First-principles data

Compound; Space group; Case; Theory; Remark; Result; expt.
orthorhombic CaLa3Te4; Cmmm; -; r2SCAN+rVV10; -; calculated band gap 0.00 eV; -
NaHf3N4; C2/m; neutral N vacancy; r2SCAN; -; change of the net moment by a vacancy 0.00 μB; -
monoclinic K2Se2O7; C2/c; -; HSE06; -; calculated band gap 5.37 eV; -
tetragonal TiMoAl6; P4/mmm; -; PBEsol; -; formation energy -0.35 eV/atom; -
hexagonal Zr2GaN; P6_3/mmc; -; PBEsol; -; magnetic moment 0.00 μB/atom; -
tetragonal Ti3Cu4; I4/mmm; -; r2SCAN; the magnetic order is undecided; "largest atomic moment 0.37 μB; magnetisation 0.06 T; size of the spin polarisation at Fermi level 11 %; lead of parallel spins over the best other order -1 meV per magnetic atom"; ordered moment 0.17 μB (single crystal, for Ti, 5 K, single-crystal neutron diffraction)
tetragonal Sc4Bi2O; I4/mmm; -; r2SCAN; -; magnetic moment 0.00 μB/atom; -
orthorhombic RbGaO2; Pbca; -; HSE06; -; "calculated least direct gap 4.86 eV; density 4.75 g/cm³; energy above competing phases -94 meV/atom"; -
cubic Zr3NbN4; Pm-3m; -; r2SCAN; -; "density 7.49 g/cm³; energy above competing phases 80 meV/atom; cohesive energy 7.05 eV/atom; states at Fermi level 0.39 per eV per atom"; -
tetragonal AgCuHgSiSe4; I-4; fluorine in an interstitial position; r2SCAN, against HSE06's band edges; -; "defect's donor level, below the conduction-band bottom 0.40 eV; defect's acceptor level, above the valence-band top 0.45 eV; defect's deepest level, from the nearer band edge 0.40 eV"; -
orthorhombic Ta3W; Immm; phosphorus in an interstitial position; r2SCAN; -; "volume that one added P atom takes up 17.8 Å³; change of the cell's net moment with one P atom added 0.00 μB"; -
monoclinic ordered AgTe1.5S0.5; Cc; -; r2SCAN+rVV10; -; "shear modulus 15 GPa; Young's modulus 36 GPa"; -
CdZn2Te2S; Cmc21; -; r2SCAN+rVV10; -; "electron mass in the lightest direction 0.12 mₑ; electron mass in the heaviest direction 0.15 mₑ; electrons' distance to the next band at their edge 0.79 eV; electrons' least distance to the next band, among the states near their edge 0.70 eV; distance from the electrons' edge to the other spin's 0.00 eV; hole mass in the lightest direction 0.45 mₑ"; -
monoclinic Ca16NiSi7O32; Cm; -; r2SCAN; the magnetic order is undecided; magnetic moment 0.07 μB/atom; -
HfZr3O; R-3; (10-11) surface; r2SCAN; -; surface energy 2.05 J/m2; -
CaAl4; I4/mmm; -; r2SCAN; -; "density 2.35 g/cm³; energy above competing phases 1 meV/atom; cohesive energy 3.52 eV/atom; states at Fermi level 0.28 per eV per atom"; CaAl4 (phase not stated): density 2.33 g/cm³ (X-ray density)